monoclinic Th₂FeS₅ (space group No. 15), spin-paired calculation by rSCAN (remark: doubtful: it includes the strain energy of another functional's geometry) -> energy relative to the ferromagnetically initialized state 1084 meV per Fe atom
hexagonal ZrScInC (space group No. 187), -2% equibiaxial strain in (101̄0) by PBEsol -> volume 17.4 Å³ per atom
MnFeO3 (space group R3c) by PBE+U (remark: doubtful) -> DOS near EF (about ±0.2 eV) 0.367 states/eV per atom, spin polarization around the Fermi energy -25.74 %
orthorhombic TaNb₅As₂P₄ (space group No. 44), +0.5% equibiaxial strain in (001) by SevenNet-l3i5 (machine-learned potential) -> E_strain 0.877 meV atom⁻¹, average in-plane stress (tensile positive) 1.674 GPa
trigonal AlB₂As₃ (space group No. 164), pressure: 1 GPa by LDA -> volume 15.5 Å³ per atom
skutterudite cobalt triantimonide, +1% uniaxial deformation along [111] by PBE -> E_strain 0.893 meV atom⁻¹, longitudinal stress in uniaxial tension (+) or compression (−) 1.240 GPa
rhombohedral In₂AlGaO₆ (space group No. 146), +1% equibiaxial strain in (0001) by PET-OMat-S (machine-learned potential) -> E_strain 2.665 meV atom⁻¹, average in-plane stress (tensile positive) 3.789 GPa
cubic magnesium germanide, pressure: 0.5 GPa by r2SCAN -> average electron effective mass 0.24 mₑ; vs measured: Mg2Ge (Fm-3m) at ambient pressure: electron mass 0.18 m_e (quoted in a review)
Pb2HfTiO6 (space group P4mm), -0.8% biaxial strain in the (110) plane by PBEsol (remark: doubtful) -> average electron effective mass 0.92 mₑ
orthorhombic HfMoN₂ (space group No. 25) by PBE -> softest optical mode frequency at q = 0 (negative if unstable) 183.8 cm-1
Ni5AuSn2 (space group Amm2), -4.5% uniaxial strain along [010] by PBEsol -> mean transverse strain ε_trans 1.583 %
19H-SiC (space group P3m1), +4.5% uniaxial strain along [0001] by HSE06@PBE -> calculated direct band gap 4.076 eV; vs measured: unstrained SiC (3C, F-43m): smallest direct gap 6.0 eV (298 K)
orthorhombic MnFePtNi₅ (space group No. 71), +2% axial strain along [001] at fixed cross-section by PBEsol -> net magnetic moment μ 1.21 μ_B/atom
B2NP (space group R3m), +1.5% biaxial strain in the (0001) plane by GW (G0W0 from PBE) -> calculated VBM–CBM gap 1.48 eV
tetragonal GeSiC₂ (space group No. 115) by PBE -> volume 11.3 Å³ per atom
orthorhombic CaPbTi₂O₅Te (space group No. 38) by r2SCAN -> heat of formation -2.52 eV/atom
Ge2C3 (space group R3m) by LDA -> heat of formation 0.81 eV/atom
hexagonal AlBNAs (space group No. 187), +2% axial strain along [112̄0] at fixed cross-section by PBE+D3(BJ) -> mean nearest-neighbour distance 1.893 Å, shortest B–neighbor distance in the first coordination shell 1.893 Å, maximum distance from B to its first-shell neighbors 1.903 Å
monoclinic TiNiCo₂Si₂ (space group No. 14), [100]–[010] shear strain: +3.6% by LDA -> calculated VBM–CBM gap 0.00 eV
tetragonal K₃Cl₂Br (space group No. 139), +3% axial strain along [110] at fixed cross-section by PBEsol -> softest optical mode frequency at q = 0 (negative if unstable) 40.05 cm-1
L12 Au₃Li by PET-OMat-S (machine-learned potential) -> softest optical mode frequency at q = 0 (negative if unstable) 80.98 cm-1
hexagonal CaMg₄Hf (space group No. 187) by revPBE -> volume 25.3 Å³ per atom
monoclinic YSc₂AlN₄ (space group No. 10), -3% uniaxial deformation along [010] by PBEsol -> volume 11.2 Å³ per atom
trigonal WTaTe₄ (space group No. 164) by PET-OMat-S (machine-learned potential) (remark: doubtful: it includes the strain energy of another functional's geometry) -> heat of formation -0.20 eV/atom
trigonal Sc₂AlN₃ (space group No. 164) by PBE (remark: without LO-TO splitting) -> highest phonon wavenumber at q = 0 (without LO–TO splitting) 686 cm-1
SrMgGe (space group F-43m) by PBEsol -> K0 39 GPa
tetragonal In₂GaN₃ (space group No. 119) by PBEsol -> lattice parameter a 3.398 Å, unit cell dimension c 14.58 Å, crystal density 6.737 g/cm^3, mean nearest-neighbour distance 2.063 Å
PbGe3Te4 (space group Pm) by rev-vdW-DF2 -> volume 29.5 Å³ per atom
monoclinic TiW₄ (space group No. 12), -1.5% uniaxial deformation along [010] by EAM (force field) -> volume 16.1 Å³ per atom
alpha-quartz SiO2 (space group P3221), +3% biaxial strain in the (0001) plane, other dimensions held by PBEsol+D3(BJ)-ATM -> calculated direct band gap 6.009 eV; vs measured: unstrained SiO2 (P42/mnm): optical gap 8.75 eV (single crystal, 290 K, optical absorption threshold)
tetragonal NbZrCrN₃ (space group No. 107), +0.5% equibiaxial strain in (001) by PBE -> volume 10.9 Å³ per atom
cubic SrTiO3 (space group Pm-3m) by PBE+U -> calculated direct band gap 2.779 eV; vs measured: smallest direct gap 3.75 eV (cubic perovskite)